Calculated properties

Cl6 Fr2 Ni1 (space group Fm-3m) by r2SCAN => formation enthalpy -1.42 eV per atom
As1 La1 S1 Sr1 (space group R3m), (11-20) surface, 6.5 Å thin film by PBEsol => calculated E_gap 0.37 eV
Ga2Al2PAs3 (space group Pmm2) by HSEsol => calculated E_gap 1.86 eV
tetragonal SrHfO3 (space group I4/mcm), Te substituting for Hf, 12.5% Te by HSE06 (remark: doubtful: the cell's symmetry or starting geometry may have kept it from a lower structure) => unit-cell edge length a 5.763 Å, unit-cell parameter c 8.325 Å, average distance from the dopant site to its 6 nearest neighbors 2.140 Å, atomic volume change ΔΩ/Ω0 1.048 %
Al2 As1 Ga2 N3 (space group P1), S on the As site (next to 1 Al and 3 Ga), substitution level 1/4 by SOGGA (remark: doubtful: it includes the strain energy of another functional's geometry) => ΔE_sub -1.08 eV
In2 Pd1 Pt2 Ti3 Zn1 (space group Amm2) by r2SCAN => unit-cell edge length a 2.957 Å, b lattice parameter 13.07 Å, unit-cell parameter c 7.691 Å
Hf2 In1 Nb2 (space group I4/mmm), Ag on the In site, substitution level 1/5 by HSE06 => ΔE_sub 0.60 eV
Pb2ZrNbO6 (space group R3m), Bi substituting for Pb (site 1 of 2), 1 in 8 by HSE06 (remark: doubtful: a missing or small moment may come from starting with too little spin, or none) => ΔE_sub 0.17 eV
Au3In (space group Pm-3m), neutral Au interstitial, 32-atom cell, Au-rich by PET-OMat-S (machine-learned potential) => formation energy E_f 1.22 eV
Co3 Ni4 W1 (space group I4/mmm) by r2SCAN => DOS near EF (about ±0.4 eV) 0.793 states/eV per atom, spin polarization near the Fermi level -42.58 %, maximum local spin moment 2.079 μ_B
O3 Te1 (space group R-3c), Ir on the Te site, substitution level 1/8 by HSE06 => calculated max. energy gap near EF 1.799 eV, calculated E_gap (HOMO-LUMO) 1.799 eV, net spin magnetic moment per cell 3 μ_B, maximum local spin moment 1.516 μ_B; vs measured: undoped O3 Te1 (VF3-type rhombohedral (phase I, beta-O3 Te1), R-3c): band gap = 3.25 eV (powder)
I1 O4 Tl1 (space group I4_1/a), (100) surface, 8.8 Å thin film by HSE06 => calculated lowest direct band-gap energy E_dir 3.726 eV
C2 Mo3 N2 Ta1 (space group P-6m2), (11-20) surface, 4.3 Å thin film by HSE06 => electron work function 4.05 eV
Mg2 O7 Zn5 (space group C2/m), Ag on the Zn site (site 1 of 3), substitution level 1/15 by r2SCAN => ΔE_sub 3.78 eV
Hf6CoGa2 (space group P-62m) by optB88-vdW => DOS near EF (about ±0.4 eV) 0.993 states/eV per atom
K2SiAsP (space group Ima2) by PBEsol+D3(BJ) => average volume per atom 26.2 Å3/atom
Co1 Ni2 Ta1 (space group I-4m2), (100) surface, 9.1 Å thin film by HSE06 => calculated E_gap 0.00 eV
M'-YTaO4 (space group P2/c), Sc on the Ta site, substitution level 1/4 by evGW0@r2SCAN => calculated max. energy gap near EF 3.877 eV, calculated E_gap (HOMO-LUMO) 1.893 eV; vs measured: undoped YTaO4 (P2/c): band gap = 5.1 eV (powder, absorption edge and luminescence excitation)
Hf1 O1 Zr3 (space group Pm-3m) by MACE-MPA-0 (machine-learned potential) => K0 125 GPa
tetradymite-type Sb2SeTe2 (space group R-3m), As on the Se site, substitution level 1/13 by rVV10 => ΔE_sub 1.10 eV
Sc3AgIn2 (space group P4/mmm) by rMS-RPBEl => calculated E_gap 0.00 eV
Al2 Cu1 Hf1 (space group P4/mmm), Zr on the Hf site, substitution level 1/8 by optB88-vdW (remark: doubtful: it includes the strain energy of another functional's geometry) => ΔE_sub -0.20 eV
N2 Sc1 Y1 (space group Pmm2), neutral Sc vacancy (site 2 of 4), 32-atom simulation cell, with respect to the elemental phases by PET-OMat-S (machine-learned potential) => formation energy E_f 8.56 eV
Sb1 Sc1 Te3 (space group Pnma), (010) surface, 8.4 Å thin film by r2SCAN => electron affinity χ 4.18 eV
B2 YbZn (space group Pm-3m), Au on the Zn site, substitution level 1/16 by r2SCAN => unit-cell edge length a 3.545 Å
Au1 Fe1 O6 Sr2 (space group R-3), La on the Sr site, substitution level 1/6 by PBEsol+DMFT (remark: not the ground state) => largest paramagnetic-state d-shell local moment at long times 4.316 μ_B, largest unscreened (instantaneous) d-shell local moment 4.400 μ_B
Sb2GeO5 (space group Cmc21) by r2SCAN => formation enthalpy -1.56 eV per atom
GeSi7 (space group R3m), Sb substituting for Si (site 12 of 14), 1 in 42 by PBEsol => ΔE_sub 0.97 eV
F1 Hf1 S2 Tl1 (space group P2_1/m) by HSE06 => formation enthalpy -1.91 eV per atom
Li1 O6 Si2 V1 (space group C2/c), (110) surface, 12.5 Å thin film by rVV10 => magnetic moment 0.20 μB per atom
U2Co3Si (space group P63/mmc), (10-10) surface, 8.7 Å film by CHGNet 0.3.0 (machine-learned potential) => surface energy 1.32 J m-2
Mg1 O4 Sn3 (space group C2/m), two-dimensional crystal, thickness of 2 layers by HSE06+D3 => mean nearest-neighbour distance 2.086 Å, vertical height h between the lowest and highest atoms 7.300 Å, mean interlayer spacing ⟨d⟩ 4.817 Å